DFT results

compound; space group; system; functional; remark; result; expt.
CaO; P63/mmc, No. 194; N_{O}, on 1 of 16 sublattice sites; r2SCAN50; -; "computed HOMO-LUMO energy gap ΔEHL 6.238 eV; total magnetic moment per cell 1 μ_B; largest single-site spin moment (m_max) 0.582 μ_B"; -
V2W4CN5; P3m1, No. 156; -; MS-B86bl; -; density of states within about 0.4 eV of the Fermi energy 0.359 states/eV per atom; -
chalcopyrite CuAlTe2; -; Mo_{Cu}, on 1 of 8 sublattice sites; hybrid DFT (HSE06); doubtful: a missing or small moment may come from starting with too little spin, or none; "computed widest gap in the density of states around EF 0.329 eV; computed HOMO-LUMO energy gap ΔEHL 0.000 eV; total magnetic moment per cell 1.001 μ_B; largest single-site spin moment (m_max) 0.735 μ_B"; undoped CuAlTe2 (I-42d): band gap 2.06 eV
SrHI; P4/nmm, No. 129; two-dimensional (2D) nanosheet, N = 2 layers; DFT (LDA); -; computed band gap Eg 3.56 eV; -
ordered Cd0.625Hg0.375S; P3m1, No. 156; I_{S} (site 3 of 8), on 1 of 24 sublattice sites; hybrid DFT (HSE06); -; computed HOMO-LUMO energy gap ΔEHL 0.000 eV; -
Cu2ZnI4; P-42m, No. 111; Ga_{Zn}, on 1 of 4 sublattice sites; r2SCAN+D3(BJ); -; "total magnetic moment per cell 1 μ_B; largest single-site spin moment (m_max) 0.252 μ_B"; -
ZrNiCuSi2; I-4m2, No. 119; -; SevenNet-l3i5 (machine-learned potential); -; "VRH shear modulus G 53.80 GPa; E_Hill 145.2 GPa; elastic stiffness constant C11 207.6 GPa; elastic stiffness constant C12 124.4 GPa; elastic stiffness constant C13 135.3 GPa; elastic stiffness constant C33 253.8 GPa"; -
MnRhP; Pnma, No. 62; -; PET-OMat-S (machine-learned potential); without LO-TO splitting; highest phonon wavenumber at q = 0 (without LO–TO splitting) 430 cm-1; -
(11-20) MgBiO3 surface; R-3, No. 148; 5.6 Å thin film; DFT-PBEsol; -; computed minimum direct band gap 1.221 eV; -
MgZn4S3Te2; R3m; (11-20) surface, 6.0 Å film; DFT (r2SCAN); -; surface energy γ 0.30 J/m2; -
InCrS3; Cmc21, No. 36; two-dimensional (2D) nanosheet, N = 2 layers; r2SCAN+rVV10; -; magnetic moment per atom 0.60 μB per atom; -
(11-20) MoRu7 surface; P-6m2, No. 187; 6.8 Å thin film; MVS; -; computed band gap Eg 0.00 eV; -